First-principles data

Experimentally, undoped YCuO2 (phase not stated) has an optical gap of 3.5 eV. According to HSE06 hybrid DFT, a Na substitutional on Cu in 2H delafossite YCuO2 (1 in 8) has a theoretical max. energy gap near E_F of 3.869 eV and a theoretical electronic gap between occupied and empty levels of 3.869 eV.

At the HSE06 hybrid DFT level, a neutral missing Ca atom in hexagonal Na3Ca3InP4 (#186) (44-atom cell, from the pure elements) (remark: doubtful: it includes the strain energy of another functional's geometry) shows a ΔE_f of 4.68 eV.

Measurements on Sr2FeMoO6 (I4/mmm) find a volume of 12.28 Å³/atom (diffraction). According to r2SCAN meta-GGA, tetragonal Sr2FeMoO6 (#87) has a cell volume per atom of 12.3 Å³/atom.

At the HISS level, the (10-10) surface of Ti2CoGa3 (P63/mmc) (4.3 Å film) (remark: doubtful) shows an E_vac − E_F of 4.02 eV.

At the r2SCAN meta-GGA level, orthorhombic Hf2CrN3 (#71) shows an a of 3.126 Å, a b-axis length of 4.480 Å, a length of lattice vector c of 9.363 Å, a crystallographic density D_x of 11.42 g cm⁻³, a mean nearest-neighbor separation of 2.172 Å and a smallest interatomic separation of 2.170 Å.

According to DFT (PBEsol), Li substituting for Ni in RhNi2Al3 (P4/mmm) (1 in 8) has a density of states within about 0.4 eV of the Fermi energy of 0.375 states/eV per atom.

According to rVV10, Mg2VI6 (C2/m) has a cell volume per atom of 33.9 Å³/atom.

According to r2SCAN meta-GGA, a Ga substitutional on Si (site 2 of 2) in monoclinic GeSi2N4 (#11) (25% Ga) has an a of 7.893 Å, a b-axis length of 2.996 Å, a length of lattice vector c of 7.919 Å, a mean distance between the dopant and its 4 nearest neighbours of 1.867 Å and a ΔV_atom/V_atom of 4.958 %.

At the r²SCAN+rVV10 level, triclinic NiAsO2 (#1) (remark: not the ground state) shows a maximum spin magnetic moment on a single atom of 1.621 μ_B.

At the HSE06 hybrid DFT level, the (110) tetragonal FePtCu2 surface (#99) (5.7 Å film) shows a theoretical bandgap energy of 0.00 eV.

According to DFT (PBEsol), Ta5Rh (Cmmm) has a density of states within about 0.2 eV of the Fermi energy of 0.703 states/eV per atom, an isotropic shear modulus μ (Hill approximation) of 76.48 GPa, a polycrystalline Young's modulus (Hill) of 206.2 GPa, a Poisson's ratio (Voigt–Reuss–Hill average) of 0.348, an aggregate compressional wave velocity V_P of 4.453 km/s and a polycrystalline shear wave velocity of 2.150 km/s.

At the PBEsol+SOC level, Ru substituting for Ta in GdTaO4 (P2/c) (1 in 4) (remark: doubtful) shows a net spin magnetization integrated over the cell of 30.78 μ_B, a maximum spin magnetic moment on a single atom of 6.762 μ_B and a maximum on-site orbital magnetic moment (absolute value) of 0.048 μ_B.

At the DFT-LDA level, the (110) tetragonal ScBiSe surface (#129) (8.1 Å film) shows an E_vac − E_F of 3.98 eV.

At the PBEsol+DMFT level, a Pb substitutional on Ti in tetragonal TiAl3N4 (#139) (12.5% Pb) shows a largest persistent d-electron local moment in the paramagnet of 0.737 μ_B and a largest equal-time local magnetic moment of any d shell of 1.558 μ_B.

At the r²SCAN+SOC level, a Bi substitutional on Sb (next to 3 Pt and 1 Sb) in rhombohedral IrPt3Sb8 (#148) (6.25% Bi) shows a density of states within about 0.4 eV of the Fermi energy of 0.367 states/eV per atom.

At the BEEF-vdW level, Ag substituting for Ru (next to 8 Al, 1 Ni and 5 Ru) in TaRu3Ni3Al5 (P4mm) (1 in 12) shows a density of states within about 0.4 eV of the Fermi energy of 0.514 states/eV per atom.